With MS-B86bl, we obtain for HfTaZr2Ge2 in P4mm an enthalpy of formation of -0.4 eV atom⁻¹. Calculations on RuCo$_{5}$Al$_{4}$ in P4/mmm (at 5 GPa) with DFT-PBEsol yield a cell volume per atom of 11 Å³/atom. With HISS, we obtain for CaFeIrGe$_{2}$ in I$\bar{4}$m2 (+1.5% biaxial strain in the (100) plane, other dimensions held) a theoretical band gap E$_{g}$ of 0.0 eV. With HISS, we obtain for Ba2ScBiN6 in P4/mmm (+0.8% uniaxial strain along [110]) a cell volume per atom of 16 Å³/atom. With rVV10, we obtain for C$_{3}$H$_{20}$N$_{4}$O$_{10}$ in Fmm2 (at 1 GPa) a minimum optical phonon frequency ω$_{min}$ at the Γ point (imaginary modes negative) of 66.35 1/cm. With evGW0@r2SCAN, we obtain for Zn$_{2}$SeS in Pmc2$_{1}$ a strong-absorption onset (α = 10 μm⁻¹) of 4.549 eV, a spectral reflectance at 589 nm of 16.99 %, a refractive index at 589 nm of 2.403, an extinction coefficient k at 589 nm of 0.000, a refractive index at 193 nm of 3.058 and an extinction coefficient k at 193 nm of 1.727. With DFT-PBEsol, we obtain for Bi$_{2}$O$_{5}$ in C2/c a cell volume per atom of 14 Å³/atom. Calculations on V$_{6}$NiGe in Pm$\bar{3}$ with SevenNet-l3i5 (machine-learned potential) yield a minimum optical phonon frequency ω$_{min}$ at the Γ point (imaginary modes negative) of 134.4 1/cm. Calculations on CsUCuSe$_{3}$ in Cmcm with DFT-r2SCAN yield a highest spin moment of any atom of 2.112 Bohr magnetons. Calculations on NiPtSi$_{4}$ in P2$_{1}$2$_{1}$2 with optB88-vdW yield a D(E) averaged from about 0.4 eV below to about 0.4 eV above E$_{F}$ of 0.365 states/eV per atom. Calculations on AuPd2AgSn2 in P3m1 (on the lattice of AuPd2NiSn2) with DFT-HSE06 yield a D(E) averaged from about 0.2 eV below to about 0.2 eV above E$_{F}$ of 0.218 states/eV per atom. With BEEF-vdW, we obtain for Pt$_{3}$AgCu$_{4}$ in Pmm2 (-1% uniaxial strain along [010]) a theoretical band gap E$_{g}$ of 0.0 eV. With AM05, we obtain for BaBi$_{2}$PdO$_{5}$ in P4/mbm a hole eff. mass (directional harmonic avg.) of 0.876 m_e. With r2SCAN+D3(BJ), we obtain for AlSeCl$_{7}$ in P1 (remark: doubtful) an electron band mass of 4.94 m_e. Calculations on Cr$_{3}$Ga in Pm$\bar{3}$n with r2SCAN+SOC yield a D(E) averaged from about 0.2 eV below to about 0.2 eV above E$_{F}$ of 0.672 states/eV per atom. Calculations on IrMo$_{7}$ in Fm$\bar{3}$m with DFT-PBEsol yield a cell volume per atom of 15 Å³/atom. Calculations on KYO$_{2}$ in P6$_{3}$/mmc (at 10 GPa) with DFT-PBEsol yield a bulk elastic modulus of 131 GPa. With r2SCAN+rVV10, we obtain for W$_{8}$Pt in I4/mmm a D(E) averaged from about 0.2 eV below to about 0.2 eV above E$_{F}$ of 0.717 states/eV per atom. With rVV10, we obtain for C$_{16}$H$_{4}$F$_{6}$P$_{2}$Te$_{2}$ in P$\bar{1}$ a cell volume per atom of 13 Å³/atom. With r2SCAN+D3(BJ), we obtain for C$_{14}$H$_{14}$N$_{4}$O$_{6}$ in P$\bar{1}$ a b of 7.405 Å, a unit cell dimension c of 12.36 Å, a mass density of 1.685 g/cm³, an average nearest-neighbor distance of 1.135 Å and a distance from hydrogen to the closest atom in its first coordination shell of 1.017 Å. As measured, it has a = 3.671, b = 7.603, c = 12.478 Å (single crystal, 100 K, single-crystal X-ray diffraction, on the paper's own axes). Calculations on Sn$_{3}$Ge$_{12}$Si in R3m (+1.6% biaxial strain in the (0001) plane) with r2SCAN+rVV10 yield a cell volume per atom of 25 Å³/atom. With DFT (LDA), we obtain for Hf$_{2}$FeIr$_{3}$ in Cmmm (-0.75% uniaxial strain along [001]) a net magnetization of 0.3 Bohr magnetons per atom. Calculations on RuCo$_{2}$NiAl$_{4}$ in P4/mmm with SevenNet-0 (machine-learned potential) yield an isotropic shear modulus μ (Hill approximation) of 54.37 GPa, a VRH Young's modulus of 148.9 GPa, an elastic stiffness constant C$_{11}$ of 226.9 GPa, an elastic stiffness constant C$_{12}$ of 170.9 GPa, an elastic stiffness constant C$_{13}$ of 168.8 GPa and an elastic stiffness constant C$_{33}$ of 237.3 GPa. Calculations on Sr2FeNbO6 in I4/m with DFT-r2SCAN (remark: not the ground state) yield a lattice parameter a of 5.592 Å, a unit cell dimension c of 8.008 Å, a mass density of 5.569 g/cm³ and an average nearest-neighbor distance of 2.114 Å. Measurements on it find a = 5.608, c = 7.966 Å (X-ray and electron diffraction). With PET-OMat-S (machine-learned potential), we obtain for Ti$_{3}$NbMo$_{4}$ in P4/mmm (remark: without LO-TO splitting) a highest optical phonon frequency at Γ of 263 1/cm. With DFT-r2SCAN, we obtain for Cu4Fe3Ni in P-4m2 a D(E) averaged from about 0.2 eV below to about 0.2 eV above E$_{F}$ of 0.528 states/eV per atom, a spin polarization P close to the Fermi level of -54.27 % and a highest spin moment of any atom of 2.945 Bohr magnetons. Calculations on HfTi$_{3}$Se$_{8}$ in C2/m (+0.75% biaxial strain in the (001) plane) with GFN1-xTB (tight binding) (remark: doubtful: it relaxed to a cell whose proportions differ from the given one's by over 8%) yield a D(E) averaged from about 0.4 eV below to about 0.4 eV above E$_{F}$ of 1.648 states/eV per atom, an E(ε) − E(0) of 0.734 meV atom⁻¹ and an average in-plane normal stress (+ tensile, − compressive) of 0.889 GPa. With SevenNet-l3i5 (machine-learned potential), we obtain for CaAgBr$_{4}$ in I4/mcm (remark: without LO-TO splitting) a highest optical phonon frequency at Γ of 160 1/cm. Calculations on Cr$_{3}$Co in Pm$\bar{3}$n with PBEsol+SOC yield a D(E) averaged from about 0.2 eV below to about 0.2 eV above E$_{F}$ of 1.454 states/eV per atom, a highest spin moment of any atom of 0.677 Bohr magnetons and a maximum magnitude of the site-projected orbital moment of 0.035 Bohr magnetons. Calculations on Sr$_{3}$CaO in Pm$\bar{3}$m with DFT-r2SCAN yield a cell volume per atom of 34 Å³/atom. With DFT-r2SCAN, we obtain for V3MoCo3Al in P-6m2 (on the lattice of Ti3MoCo3Al) a D(E) averaged from about 0.2 eV below to about 0.2 eV above E$_{F}$ of 1.212 states/eV per atom. Calculations on AuHgGa2 in Cmcm with DFT-r2SCAN yield a D(E) averaged from about 0.2 eV below to about 0.2 eV above E$_{F}$ of 0.333 states/eV per atom.